Q: What does r2SCAN+rVV10 give for orthorhombic barium rhenium nitride BaReN$_3$ (#63)?
A: The density of states N(E) averaged over approximately E$_F$ ± 0.2 eV is 0.322 states/eV per atom.

Task: estimate the AM05 result for tetragonal YNi$_2$Zn$_4$ intermetallic (#139).
Answer: density of states N(E) averaged over approximately E$_F$ ± 0.2 eV 0.491 states/eV per atom

Task: estimate the HSE06 result for TaPt (Pmma).
Answer: density of states N(E) averaged over approximately E$_F$ ± 0.2 eV 0.620 states/eV per atom, average band velocity magnitude at E$_F$ 4.496 10⁵ m/s, Voigt–Reuss–Hill shear modulus 90.05 GPa, VRH Young's modulus 242.9 GPa, Hill-averaged Poisson ratio 0.349 and polycrystalline P-wave velocity 4.473 km s⁻¹

Task: estimate the r2SCAN result for orthorhombic NbAuLi intermetallic (#67) (constrained to the NbAuAg lattice).
Answer: density of states N(E) averaged over approximately E$_F$ ± 0.2 eV 0.448 states/eV per atom

Q: What does MS-PBEl give for AlZr3 (P-6m2)?
A: The density of states N(E) averaged over approximately E$_F$ ± 0.2 eV is 1.072 states/eV per atom and the average band velocity magnitude at E$_F$ is 2.936 10⁵ m/s.

Task: estimate the r2SCAN+rVV10 result for tetragonal calcium gold silicide CaAu$_2$Si$_2$ (#139).
Answer: density of states N(E) averaged over approximately E$_F$ ± 0.2 eV 0.256 states/eV per atom

Task: estimate the SCAN result for tetragonal platinum tin phosphide Pt$_5$SnP (#123).
Answer: density of states N(E) averaged over approximately E$_F$ ± 0.2 eV 0.319 states/eV per atom

Task: estimate the WC result for cubic Ti$_6$PdPb intermetallic (#200) (remark: doubtful: the average over energy may be far from the value at the Fermi level itself, and can even change the other way).
Answer: density of states N(E) averaged over approximately E$_F$ ± 0.2 eV 1.090 states/eV per atom

Task: estimate the HSE06 result for hexagonal CuAl$_5$ intermetallic (#189).
Answer: density of states N(E) averaged over approximately E$_F$ ± 0.2 eV 0.326 states/eV per atom

Task: estimate the PBEsol result for Hf2Sn (I4/mcm) (on the lattice of Hf2Ge).
Answer: density of states N(E) averaged over approximately E$_F$ ± 0.2 eV 0.322 states/eV per atom, free-carrier plasma energy averaged over all directions 3.640 eV, ħω_p,ab 2.943 eV, ω$_p$ ∥ c 4.735 eV, bulk resistivity × MFP, directional mean 22.48 10⁻¹⁶ Ω m² and ab-plane ρ × λ 31.53 10⁻¹⁶ Ω m²

Q: What does PBEsol+SOC give for rhombohedral lead germanide Pb$_3$Ge$_7$ (#160) (constrained to the Sn$_3$Ge$_7$ lattice)?
A: The density of states N(E) averaged over approximately E$_F$ ± 0.2 eV is 0.215 states/eV per atom.

Experimentally, unstrained Ta (Im-3m) has a plasma energy of 7.2 eV (295 K, Drude fit).
Q: What does PBEsol give for bcc tantalum (+2.25% [110]/[001] shear strain)?
A: The density of states N(E) averaged over approximately E$_F$ ± 0.2 eV is 1.342 states/eV per atom, the average band velocity magnitude at E$_F$ is 6.004 10⁵ m/s, the free-carrier plasma energy averaged over all directions is 9.088 eV, the bulk resistivity × MFP, directional mean is 4.131 10⁻¹⁶ Ω m², the total energy per atom referenced to zero strain is 2.365 meV/atom and the τ is 1.875 GPa.

Task: estimate the PBEsol result for Ba₂IrZnO₆ (Fm-3m, no. 225) (pressure: 6 GPa) (remark: not the ground state).
Answer: density of states N(E) averaged over approximately E$_F$ ± 0.2 eV 0.416 states/eV per atom, degree of spin polarisation around E$_F$ 31.17 % and largest single-site spin moment (m$_{max}$) 1.043 μB

Task: estimate the HSE06 result for tetragonal platinum vanadium silicide PtV$_2$Si$_2$ (#127) (constrained to the PtNi$_2$Si$_2$ lattice).
Answer: density of states N(E) averaged over approximately E$_F$ ± 0.2 eV 0.318 states/eV per atom

Q: What does vdW-DF-cx give for WRuCu2 (Ama2) (remark: doubtful)?
A: The density of states N(E) averaged over approximately E$_F$ ± 0.2 eV is 0.663 states/eV per atom.

Q: What does MS-B86bl give for orthorhombic PdAg$_5$ intermetallic (#65) ((100)-plane biaxial strain: +2.4%, cell clamped out of plane)?
A: The density of states N(E) averaged over approximately E$_F$ ± 0.2 eV is 0.276 states/eV per atom.

Task: estimate the PBEsol result for Heusler VRu$_2$Ga.
Answer: density of states N(E) averaged over approximately E$_F$ ± 0.2 eV 0.211 states/eV per atom and average band velocity magnitude at E$_F$ 4.091 10⁵ m/s

Q: What does PBEsol give for Mg2La2Ag2Si3Ge (C2)?
A: The density of states N(E) averaged over approximately E$_F$ ± 0.2 eV is 0.454 states/eV per atom.

Q: What does PBEsol give for orthorhombic PdGa intermetallic (#62) (constrained to the PdSn lattice)?
A: The density of states N(E) averaged over approximately E$_F$ ± 0.2 eV is 0.476 states/eV per atom.

Task: estimate the HSE06 result for rhombohedral ScPt$_2$Zn$_2$Ga$_2$ intermetallic (#166).
Answer: density of states N(E) averaged over approximately E$_F$ ± 0.2 eV 0.295 states/eV per atom

Q: What does HSE06 give for cubic VPd$_2$Al intermetallic (#225) (remark: not the ground state)?
A: The density of states N(E) averaged over approximately E$_F$ ± 0.2 eV is 0.475 states/eV per atom, the degree of spin polarisation around E$_F$ is 19.23 %, the single-crystal elastic constant C11 is 144.4 GPa, the single-crystal elastic constant C12 is 156.8 GPa, the single-crystal elastic constant C44 is 79.77 GPa and the largest single-site spin moment (m$_{max}$) is 2.224 μB.

Q: What does SCAN give for cubic Ta$_2$RuRh intermetallic (#225)?
A: The density of states N(E) averaged over approximately E$_F$ ± 0.2 eV is 1.354 states/eV per atom and the average band velocity magnitude at E$_F$ is 3.392 10⁵ m/s.

Q: What does r2SCAN give for trigonal MgAgInSn intermetallic (#156) (constrained to the MgPdInSn lattice)?
A: The density of states N(E) averaged over approximately E$_F$ ± 0.2 eV is 0.269 states/eV per atom, the average band velocity magnitude at E$_F$ is 9.274 10⁵ m/s, the free-carrier plasma energy averaged over all directions is 5.566 eV, the ħω_p,ab is 5.700 eV, the ω$_p$ ∥ c is 5.290 eV and the bulk resistivity × MFP, directional mean is 16.89 10⁻¹⁶ Ω m².

Q: What does optB88-vdW give for Ta7Cr (Cmmm)?
A: The density of states N(E) averaged over approximately E$_F$ ± 0.2 eV is 1.318 states/eV per atom.